Computed values

compound & symmetry & case & experiment & method & remark & result \\
\hline
Cu₂Se₃Si & No. 44 & P = 1 GPa & - & DFT-PBEsol & without LO-TO splitting & maximum zone-center phonon frequency (no LO-TO splitting) 421 cm-1 \\
AlInGa2S4Se2 & P1 & +2.4% uniaxial strain along [010] & - & hybrid DFT (HSE06) & without LO-TO splitting & maximum zone-center phonon frequency (no LO-TO splitting) 434 cm-1 \\
BeKP & No. 187 & - & - & MS2 & - & theoretical VBM–CBM gap 1.56 eV \\
CGaMn₄ & No. 97 & - & - & HISS & not the ground state; doubtful; without LO-TO splitting & maximum zone-center phonon frequency (no LO-TO splitting) 496 cm-1 \\
As₃CuTi₂ & No. 115 & - & - & DFT (r2SCAN) & - & heat of formation -0.62 eV per atom \\
ordered Ba₀.₅Sr₀.₅Ag₂GeSi & No. 38 & (001) plane strained biaxially by +1.5% & - & DFT-PBEsol & without LO-TO splitting & maximum zone-center phonon frequency (no LO-TO splitting) 312 cm-1 \\
Br₃Cs & No. 2 & - & Br3Cs (Pnma): formation enthalpy -432.6 kJ/mol (298.15 K, National Bureau of Standards evaluation of measurements) & r²SCAN+SOC & - & heat of formation -1.20 eV per atom \\
Pt9Al2In & P-3m1 & - & - & PET-OMat-S (machine-learned potential) & - & elastic constant C44 56.13 GPa; isotropic Poisson ratio (VRH) 0.353; longitudinal sound velocity v_l (polycrystalline) 4.113 km/s; transverse elastic wave velocity in the polycrystal 1.959 km/s; Debye temperature from elastic constants 262.6 K \\
HgS₃Zn₂ & No. 5 & - & - & DFT (r2SCAN) & - & theoretical VBM–CBM gap 1.68 eV \\
AcO₆ScTe & No. 149 & [0001] axis strained uniaxially by +1% & - & MACE-MPA-0+D3(BJ) (machine-learned potential) & - & V/N 14.8 Å^3/atom \\
CHf₂Rh₆ & No. 225 & - & - & DFT-PBEsol & - & lowest ω_opt(Γ) (< 0 if imaginary) 97.72 cm-1; electron-phonon interaction constant lambda 0.258; electronic MFP λ_e (T = 300 K) 6.663 nm \\
Hg₃La₂Sr & No. 123 & - & - & DFT (LDA) & - & density of electronic states g(E) within roughly 0.2 eV on either side of the Fermi level 0.982 states/eV per atom \\
Ir₃Re & No. 194 & - & - & PET-OMat-S (machine-learned potential) & - & heat of formation -0.14 eV per atom \\
PtSi₂Zr₂ & No. 71 & - & - & DFT-PBEsol & - & longitudinal sound velocity v_l (polycrystalline) 6.046 km/s; transverse elastic wave velocity in the polycrystal 3.470 km/s; Debye temperature from elastic constants 449.8 K \\
Nb5VAl2 & I4/mmm & - & - & DFT (r2SCAN) & - & density 7.007 g cm⁻³; average nearest-neighbor distance 2.794 Å; a 4.726 Å; c 12.09 Å; mean separation ⟨d⟩ between vanadium and its 8 closest neighbors 2.787 Å; mean separation ⟨d⟩ between niobium and its 8 closest neighbors 2.801 Å \\
ordered Ti₀.₅Hf₀.₅CuGe₂ & No. 99 & constrained to the TiTaCu₂Ge₄ lattice & - & DFT (r2SCAN) & - & theoretical VBM–CBM gap 0.00 eV \\